Task: estimate the G0W0 from r2SCAN (with r2SCAN's spin-orbit coupling added) result for Sr2Cs2SbAsO6 (P-3).
Answer: calculated lowest direct energy gap at the G0W0 level including spin–orbit interaction 5.49 eV and calculated difference between the direct and fundamental band gaps (G0W0+SOC) 0.19 eV

Task: estimate the r2SCAN+rVV10 result for Sr4Sb2Te (I-42d) (temperature: 300).
Answer: r2SCAN-BTE phonon thermal conductivity at 300 K, maximised over all directions 1.66 W/m-K, lattice contribution to the thermal conductivity at 300 K (directional average, single isotope per element, r2SCAN + BTE) 1.59 W/m-K, four-phonon scattering rate of heat-carrying phonons normalized to their total rate at 300 K (Boltzmann equation, r2SCAN functional) 10.5 %, cutoff MFP giving half of the total lattice thermal conductivity at 300 K by the BTE with the r2SCAN meta-GGA 11.8 nm, a-axis lattice thermal conductivity at 300 K (r2SCAN, phonon BTE) 1.54 W/m-K and κ_lat,b (300 K, BTE, r2SCAN) 1.54 W/m-K

Q: What does HSEsol give for BiYO3 (R3c)?
A: The calculated band gap E_g is 4.30 eV.
Measurements on BiYO3 (defective fluorite-type cubic, Fm-3m) find a smallest direct gap of 3.6 eV (film, spectroscopic ellipsometry and optical transmission).

Q: What does DFT-r2SCAN give for Tc3N (P-6m2)?
A: The cell volume per atom is 12.0 A^3/atom.

Q: What does DFT-r2SCAN give for SnCo2Hf2Sb (I-42d) (remark: the magnetic order is undecided)?
A: The magnetization M is 0.00 μB/atom.

Q: What does PBEsol-1/2 on O 2p and Zn 3d give for GaZnLiO3 (C222) (shells: O 2p Zn 3d)?
A: The E_g,dir − E_g (PBEsol-1/2, O 2p and Zn 3d corrected) is 0.00 eV.

Q: What does DFT-HSE06 give for Ta2Bi4O11 (P-1)?
A: The cell volume per atom is 14.7 A^3/atom.

Task: estimate the r2SCAN+rVV10 result for LiBSe2 (I-42d).
Answer: crystallographic density D_x 4.15 g cm⁻³, E_hull (compound itself excluded from the hull) 8 meV atom⁻¹ and energy of cohesion 4.00 eV per atom

Task: estimate the AMSET without the carriers' screening of phonons (r2SCAN's bands fitted to HSE06's, with spin-orbit coupling) result for Au2ZnO4 (C2/m) (temperature: 900, bands: hse06, carriers: electrons, doping: 19).
Answer: electron mobility at 900 K (AMSET) 4 cm² V⁻¹ s⁻¹, second-best-axis μ_n at 900 K computed with AMSET 5 cm² V⁻¹ s⁻¹, ratio of POP to total scattering rate for electrons in the pristine crystal at T = 900 K 94 %, intrinsic electron–polar-phonon scattering rate at 900 K 317.4 per ps, μ_n from AMSET at 900 K and 10¹⁹ electrons/cm³ 4 cm² V⁻¹ s⁻¹ and AMSET n-type conductivity at 900 K for n = 10¹⁹ cm⁻³ 6 S/cm

Task: estimate the DFT-r2SCAN result for Sn3Mn8Ca4Na4Sb5 (P4mm).
Answer: cell volume per atom 24.8 A^3/atom

Task: estimate the DFT-r2SCAN result for Ca7Si16O39 (P-3) (remark: without LO-TO splitting).
Answer: ω_max(Γ) 1242 cm⁻¹

Q: What does HSE06 with spin-orbit coupling give for ZnGeAs2 (P-4m2)?
A: The HSE06 separation of the Weyl nodes closest to the Fermi level is 0.00 Å⁻¹ and the log10 of the conduction electron concentration in cm⁻³ at 300 K (HSE06) is 17.5.

Q: What does DFT-HSE06 give for CaLaO4F (Cmcm)?
A: The calculated E_g (direct) is 5.13 eV.

Q: What does r2SCAN+rVV10 give for a (10-14)-oriented LiCs2As7 surface (R3m) (remark: perhaps lowered by a distortion)?
A: The surface energy γ is 0.22 J m-2.

Task: estimate the DFT-r2SCAN result for NiHfGe (F-43m).
Answer: cell volume per atom 16.4 A^3/atom

Task: estimate the DFT-r2SCAN result for Al6Hf5C9 (P-3m1).
Answer: modulus of rigidity (G) 169 GPa and tensile modulus 399 GPa